First-principles data

At the PBEsol level, TiCoAuGa (I-4m2) (at 4 GPa) shows a calculated band gap of 0.0 eV.
At the HSE06 level, Ga3AlSb4 (Amm2) (remark: without LO-TO splitting) shows a top optical phonon of 327 cm-1.
At the r2SCAN level, GaBiO4 (Cmmm) shows a lattice constant a of 6.554 Å, a lattice constant b of 6.685 Å, a lattice constant c of 3.218 Å, a density of 8.072 g/cm³ and a mean distance to the nearest neighbour of 2.000 Å.
At the HSE06 level, gadolinium tantalate (P2/c) (+1.5% shear strain between [010] and [100]) shows a calculated band gap of 5.7 eV.
At the AM05 level, In2BiSbS6 (Pmn21) shows a mean electron mass of 0.44 m_e.
According to PBEsol, Ba2SrCaS4 (Cmmm) has a shear modulus (Hill average) of 29.85 GPa, a Young's modulus (Hill average) of 74.83 GPa, a highest zone-centre vibration of the computed cell of 262.4 cm⁻¹, an energy of mixing from Sr3CaS4 and Ba3CaS4 in the Cmmm structure of 36.44 meV/atom, a Poisson's ratio (Hill average) of 0.254 and a longitudinal speed of sound in a polycrystal of 4.832 km/s.
According to PET-OMAD-S (machine-learned potential), BeMg3SeTe3 (Cm) has a bulk modulus of 41 GPa.
At the PBEsol level, SrAlGaGe2O8 (P3) shows a bulk modulus of 87 GPa.
According to r2SCAN, kotulskite (PdTe) (P63/mmc) (+1.2% biaxial strain in the (10-10) plane) has a calculated band gap of 0.0 eV. In experiments on unstrained PdTe (P63/mmc), the band gap is 0 eV (a metal, no gap).
According to HSEsol, PbGe5P6 (Cm) has a density of states within about 0.4 eV of the Fermi level of 0.049 states/eV per atom.
According to r2SCAN, Li2Zn2AsP (Cm) (+1.2% uniaxial strain along [100]) has a lattice constant a of 15.16 Å, a lattice constant b of 4.058 Å, a lattice constant c of 7.051 Å, a density of 4.363 g/cm³, a mean distance to the nearest neighbour of 2.492 Å and a shortest distance from Zn to its first shell of neighbours of 2.420 Å.
According to r2SCAN+rVV10, CsCl-type cobalt monosilicide (+2.25% shear strain between [001] and [110]) has a net moment of 0.5 μB/atom.